Computed values

[DFT-PBE] H-phase AlTi2C, at a pressure of 5 GPa: volume = 13.5 Å³ per atom
[DFT-PBEsol] NaSbTe2 (R-3m, #166): volume = 30.9 Å³ per atom
[MS2] fluorite cadmium difluoride (Fm-3m, #225): volume = 13.0 Å³ per atom [observed: volume 13.03 Å³/atom (diffraction)]
[DFT (LDA)] trimagnesium diarsenide (C2/m, #12): volume = 20.4 Å³ per atom [observed: Mg3As2 (Pn-3m): volume 22.70 Å³/atom (diffraction)]
[DFT-PBEsol] MgSiSe3 (R-3): volume = 21.0 Å³ per atom
[PET-OMAD-S (machine-learned potential)] SrCa2NBi (P4/mmm, #123): volume = 24.4 Å³ per atom
[DFT-PBEsol] C15 Ir2Ca (Fd-3m, #227): volume = 17.5 Å³ per atom
[DFT (LDA)] CsCl-type caesium bromide (Pm-3m, #221): volume = 35.3 Å³ per atom
[PET-OMat-S (machine-learned potential)] CdZnSSe (P3m1): volume = 24.9 Å³ per atom
[PET-OMat-S (machine-learned potential)] LiBSiO4 (I-4, #82), at a pressure of 5 GPa: volume = 9.3 Å³ per atom [observed: LiBSiO4 (I-4) at ambient pressure: volume 9.29 Å³/atom (diffraction)]
[BLYP] LiIrGa2 (Fm-3m): volume = 15.2 Å³ per atom [observed: volume 13.53 Å³/atom (diffraction)]
[DFT (r2SCAN)] gold, +1.5% (110) biaxial strain: volume = 17.7 Å³ per atom [observed: unstrained Au (Fm-3m): volume 16.96 Å³/atom (diffraction)]
[DFT-PBEsol] 15R-SiC (R3m): volume = 10.4 Å³ per atom [observed: SiC (P3m1): volume 10.34 Å³/atom (diffraction)]
[DFT-PBEsol] Al2BAs3 (I-4m2), -1% biaxial strain in the (110) plane: volume = 19.4 Å³ per atom
[DFT (r2SCAN)] AlCuTi2 (P4/mmm, #123): volume = 15.0 Å³ per atom
[DFT (r2SCAN)] calcite-type magnesium carbonate: volume = 9.2 Å³ per atom [observed: volume 9.32 Å³/atom (diffraction)]
[DFT-PBEsol] Zn2MgO3 (I4/mmm, #139), ε_[001] = -1.5%, uniaxial: volume = 9.6 Å³ per atom
[DFT-PBEsol] C15 Pt2Sr: volume = 19.4 Å³ per atom
[BLYP+D3(BJ)] Mg2SiGeO6 (R3, #146): volume = 9.5 Å³ per atom
[revPBE] rock-salt rubidium bromide (Fm-3m, #225): volume = 44.5 Å³ per atom [observed: volume 40.65 Å³/atom (diffraction)]
[PW91] rock-salt hafnium(IV) carbide (Fm-3m, #225): volume = 12.6 Å³ per atom
[PET-OMat-S (machine-learned potential)] zincblende magnesium monosulfide: volume = 23.1 Å³ per atom [observed: MgS (Fm-3m): volume 17.61 Å³/atom (diffraction)]
[rVV10] aluminium arsenide, at a pressure of 1 GPa: volume = 23.6 Å³ per atom [observed: AlAs (F-43m) at ambient pressure: volume 22.67 Å³/atom (diffraction)]
[DFT-PBEsol] PdAuSnSb (P3m1): volume = 21.3 Å³ per atom
[PBE+U] ZnTe (F-43m), at 1 GPa: volume = 28.6 Å³ per atom [observed: ZnTe (F-43m) at ambient pressure: volume 28.08 Å³/atom (diffraction)]
[DFT-PBEsol] ε-dititanium nitride, ε_[110] = +1.6%, uniaxial: volume = 12.1 Å³ per atom [observed: unstrained Ti2N (P42/mnm): volume 12.37 Å³/atom (diffraction)]
[PBE+D3] ordered AlP0.5Sb0.5 (P-4m2, #115): volume = 24.8 Å³ per atom
[AM05] CsAu (Pm-3m), +1.6% biaxial strain in the (110) plane: volume = 37.9 Å³ per atom [observed: unstrained CsAu (Pm-3m): volume 38.71 Å³/atom (diffraction)]
[DFT-PBEsol] MgKSb (P4/nmm, #129): volume = 31.3 Å³ per atom [observed: volume 31.65 Å³/atom (diffraction)]
[rSCAN] Sc3Rh2Au (P-3m1): volume = 17.6 Å³ per atom
[DFT (LDA)] PbMg3S4 (Pm-3m, #221): volume = 19.4 Å³ per atom
[PET-MAD-S 1.6 (machine-learned potential)] Al2GaScN4 (P4mm, #99): volume = 9.4 Å³ per atom